According to DFT (r2SCAN), LaCuAu (space group P63/mmc) has a calculated bandgap energy of 0.0 eV.
According to hybrid DFT (HSE06), Cs2O (space group P21/c) has a calculated bandgap energy of 2.3 eV. As measured, Cs2O (R-3m) has a band gap of 2.0 eV (approximate).
At the hybrid DFT (HSE06) level, high-pressure clinoenstatite (magnesium metasilicate) (space group C2/c) shows a calculated bandgap energy of 6.6 eV. Measurements on MgSiO3 (enstatite, Pbca) find a band gap of 8.8 eV (300 K, normal-incidence specular reflectance).
According to DFT (r2SCAN), In₂Pt₈P (space group P4/mmm) has a calculated bandgap energy of 0.0 eV.
At the hybrid DFT (HSE06) level, BiAgCa₂S₄ (space group P2₁/m) shows a calculated bandgap energy of 1.9 eV.
According to hybrid DFT (HSE06), lithium zinc phosphide (LiZnP) (space group F-43m) has a calculated bandgap energy of 1.9 eV. In experiments on it, the band gap is 2.12 eV (95 K).
At the hybrid DFT (HSE06) level, Bi₂Ba₄O (space group I4/mmm) shows a calculated bandgap energy of 1.1 eV.
According to PBE0, LuLiO₂ (space group Pmmn) has a calculated bandgap energy of 6.6 eV.
According to hybrid DFT (HSE06), LiAlSi2O6 (space group P1) has a calculated bandgap energy of 6.8 eV.
At the hybrid DFT (HSE06) level, Ho₃AsS₆ (space group R3) (remark: 4f levels left out) shows a calculated bandgap energy of 2.6 eV.
According to DD-r2SCANH, K₃P₇S₁₉ (space group P2₁) has a calculated bandgap energy of 3.5 eV.
According to hybrid DFT (HSE06), aluminum fluoride oxide (AlOF) (space group Pnma) has a calculated bandgap energy of 6.0 eV.
At the hybrid DFT (HSE06) level, disilicon dinitride oxide (Si₂ON₂) (space group Pnma) shows a calculated bandgap energy of 6.5 eV.
According to DFT (PBE), LaCrS3 (space group Pnma) has a calculated bandgap energy of 0.4 eV.
According to hybrid DFT (HSE06), Cs2ZnSiTe4 (space group I-42m) has a calculated bandgap energy of 2.0 eV.
According to hybrid DFT (HSE06), Pt₂TlSe₃ (space group P-3m1) has a calculated bandgap energy of 0.5 eV.
According to G0W0 with spin-orbit coupling, elpasolite Cs2NaLaCl6 (space group Fm-3m) has a calculated bandgap energy of 8.2 eV.
At the DFT (r2SCAN) level, NaCa2Ru3O9 (space group P-3c1) shows a calculated bandgap energy of 0.0 eV.
According to hybrid DFT (HSE06), BiMgNa (space group P-62m) has a calculated bandgap energy of 0.0 eV.
At the DFT (r2SCAN) level, Co₅Fe₄Ti (space group P4/m) shows a calculated bandgap energy of 0.0 eV.
According to hybrid DFT (HSE06), WCr₂O₆ (space group P-31m) has a calculated bandgap energy of 2.9 eV.
At the DFT (PBE) level, RhVP (space group Pnma) shows a calculated bandgap energy of 0.0 eV.
According to DFT (PBE), RbZn4Bi3 (space group R-3m) has a calculated bandgap energy of 0.0 eV.
According to r2SCAN+rVV10, NaMg2TlBi2 (space group P4mm) has a calculated bandgap energy of 0.5 eV.
At the evGW0 level, LS2 (Li₂Si₂O₅) (space group Ccc2) shows a calculated bandgap energy of 9.4 eV.
At the hybrid DFT (HSE06) level, IrTlSe₂ (space group R-3m) shows a calculated bandgap energy of 0.0 eV.
At the hybrid DFT (HSE06) level, Ta₂LaCsO₇ (space group P4/mmm) shows a calculated bandgap energy of 3.8 eV.
At the GW (G₀W₀@r2SCAN) level, metaboric acid (HBO₂) (space group P2₁2₁2₁) shows a calculated bandgap energy of 10.5 eV.
At the hybrid DFT (HSE06) level, CdCuI₃ (space group P-3m1) shows a calculated bandgap energy of 1.1 eV.
According to DFT (r2SCAN), RuV₃P₄ (space group Pmna) has a calculated bandgap energy of 0.0 eV.
At the hybrid DFT (HSE06) level, AuCuNa₂Br₆ (space group Cm) shows a calculated bandgap energy of 0.4 eV.
At the r2SCAN+rVV10 level, Fe₂Sr₂O₅ (space group I4/mmm) shows a calculated bandgap energy of 0.8 eV. When Fe2Sr2O5 (Ima2) is measured, the band gap is 2.0 eV (film, optical transmission edge).